Calculated properties

At the PBEsol level, Nb2O5 (Pmm2) (+1.6% biaxial strain in the (010) plane) shows a mean in-plane stress (negative in compression) of 7.322 GPa.

According to PBE, MgHg2N2 (#164) has an incompressibility of 91 GPa.

At the PBEsol level, HfMoPt8 (#2) (+2.4% axial strain in the [001] direction) shows a longest Mo bond length in the first coordination shell of 2.819 Å and a mean transverse strain ε_trans of -0.763 %.

At the rev-vdW-DF2 level, CdI2-type iron dibromide (#164) (remark: without LO-TO splitting) shows a highest optical phonon frequency at Γ of 220 cm-1.

According to PBEsol, Ba2LaTaO6 (#148) (+2% isotropic strain within the (0001) plane) has a volume per atom of 16.3 A^3/atom.

According to PBEsol+D3(BJ), a nanosheet of SnCuBi4Te8 has a density of electronic states g(E) within roughly 0.2 eV on either side of the Fermi level of 0.336 states/eV per atom.

According to r2SCAN, Hf3TiCN3 (P4mm) has a volume per atom of 11.3 A^3/atom.

At the r2SCAN level, IrPt (#166) (remark: without LO-TO splitting) shows a highest optical phonon frequency at Γ of 199 cm-1.

At the EAM (force field) level, FeCo2Ni (#123) shows a volume per atom of 11.2 A^3/atom.

At the LDA level, a nanosheet of moly disulfide (MoS2) (uniaxial strain ε_yy = -0.8%, y in-plane and ⊥ shortest lattice vector) shows a frequency of the lowest Γ-point optical mode (negative values denote imaginary frequencies) of 290.1 cm-1.

According to PBE, nickel gallium oxide (NiGa2O4) (#160) (+2.25% axial strain in the [0001] direction) has a volume per atom of 10.7 A^3/atom.

At the PBEsol level, GeSb2Se4 (#119) shows a lattice parameter along the a axis of 5.649 Å, a lattice parameter c of 11.14 Å, a density ρ of 5.903 g/cm3, a mean nearest-neighbour (NN) spacing of 2.791 Å, a distance from germanium to the closest atom in its first coordination shell of 2.747 Å and a longest Ge bond length in the first coordination shell of 2.825 Å.

At the PBEsol level, Cd4PTe2Br (#25) shows a volume per atom of 31.8 A^3/atom.

According to PBE, FeSe (P63/mmc) has a net magnetization of 1.15 μB per atom.

According to EDIP (force field), Si (Ia-3) (at 1.5 GPa) has a frequency of the lowest Γ-point optical mode (negative values denote imaginary frequencies) of 92.56 cm-1.

According to MACE-MPA-0 (machine-learned potential), NaH2N (#82) has a volume per atom of 12.8 A^3/atom. Experiment gives NaH2N (Fddd) a volume of 11.79 Å³/atom (diffraction).

According to PBEsol, α-scandium has a lattice parameter along the a axis of 3.277 Å, a lattice parameter c of 5.082 Å, a density ρ of 3.158 g/cm3, a mean nearest-neighbour (NN) spacing of 3.168 Å, a distance from scandium to the closest atom in its first coordination shell of 3.168 Å and a longest Sc bond length in the first coordination shell of 3.277 Å. Experimentally, Sc (P63/mmc) has a = 3.31, c = 5.26 Å (hcp, 298 K) and a density of 3 g/cm³ (α, 300 K).

According to Stillinger-Weber (force field), Cd5Zn2SSe6 (R3m) (+3% biaxial strain in the (10-10) plane) has a ΔE vs. the undeformed cell of 15.67 meV atom⁻¹ and a mean in-plane stress (negative in compression) of 3.183 GPa.

At the r²SCAN+D3(BJ) level, CdZnAsI (#156) (remark: doubtful: it includes the strain energy of another functional's geometry) shows a formation enthalpy of -0.43 eV/atom.

At the PET-OMat-S (machine-learned potential) level, PtNiSi2 (#26) (-0.75% isotropic strain within the (001) plane) shows a volume per atom of 13.6 A^3/atom.

According to LDA, iron(II) orthosilicate (Fe2SiO4) (#42) has a volume per atom of 10.8 A^3/atom. As measured, Fe2SiO4 (Pnma) has a volume of 10.96 Å³/atom (296 K, diffraction).

According to PBE, HfSi2GeO8 (#10) has a volume per atom of 9.6 A^3/atom.

At the MACE-MPA-0+D3(BJ) (machine-learned potential) level, CdHg2S3 (#156) shows a volume per atom of 25.8 A^3/atom.

According to PBE+U, Cu2FeNiO4 (#13) has a maximum local spin moment of 4.250 μ_B.

At the PBEsol level, a nanosheet of SbNbTe4 (uniaxial strain ε_yy = +3%, y in-plane and ⊥ shortest lattice vector) shows a work function Φ of 4.48 eV.

According to PBE, Au3In5Sn3Sb (Amm2) (+0.75% biaxial strain in the (001) plane) has a density of electronic states g(E) within roughly 0.4 eV on either side of the Fermi level of 0.423 states/eV per atom.

According to r2SCAN, MnHg (#221) (fixed MnPd cell) has a density of electronic states g(E) within roughly 0.2 eV on either side of the Fermi level of 0.599 states/eV per atom, a mean magnitude of the group velocity on the Fermi surface of 5.547 10⁵ m/s, a spin polarization near the Fermi level of -56.80 % and a maximum local spin moment of 3.824 μ_B.

According to PBE+D3(BJ), ordered Sb2S1.5Se1.5 (#26) has a lattice parameter along the a axis of 3.915 Å, a b of 11.12 Å, a lattice parameter c of 11.33 Å, a density ρ of 5.525 g/cm3, a mean nearest-neighbour (NN) spacing of 2.622 Å and a distance from sulfur to the closest atom in its first coordination shell of 2.582 Å.

At the PBE level, TaRu2Al (#123) shows a volume per atom of 14.8 A^3/atom.

At the LDA level, Mo2S2SeTe (#156) (+3% biaxial (0001) strain at constant perpendicular cell length) shows a ΔE vs. the undeformed cell of 26.39 meV atom⁻¹ and a mean in-plane stress (negative in compression) of 6.905 GPa.

At the PET-OMat-S (machine-learned potential) level, elemental sulfur (S) (#152) shows an elastic stiffness c44 of 0.83 GPa and a Voigt-Reuss-Hill Poisson ratio ν_VRH of 0.236. In the lab, S (amorphous, glassy) shows a Poisson's ratio of 0.379 (273 K).

According to PBE, bismuth manganese trioxide (BiMnO3) (#160) (-1% isotropic strain within the (11-20) plane) has a density of electronic states g(E) within roughly 0.2 eV on either side of the Fermi level of 0.132 states/eV per atom, a spin polarization near the Fermi level of 99.91 %, a maximum local spin moment of 3.673 μ_B, a ΔE vs. the undeformed cell of 1.652 meV atom⁻¹ and a mean in-plane stress (negative in compression) of -1.790 GPa. As measured, unstrained BiMnO3 (monoclinic perovskite, C2) has an ordered moment of 3.2 μB (for Mn, 20 K, neutron powder diffraction).